1. Al4Sb3P in P-43m, no. 215, [111] axis strained uniaxially by +3%: HSE06@PBE computed energy band gap 1.3 eV
2. BaCs2Si4 in Ima2, no. 46: DFT-PBE computed energy band gap 1.2 eV
3. HfNiGe in F-43m, +2% biaxial strain in the (001) plane: GW (G₀W₀@PBE) computed energy band gap 1.0 eV
4. cubic WMgSr2O6: HSEsol computed energy band gap 4.2 eV; vs lab value: WMgSr2O6 (I4/m): optical gap = 3.6 eV (at room temperature, from the onset of optical absorption)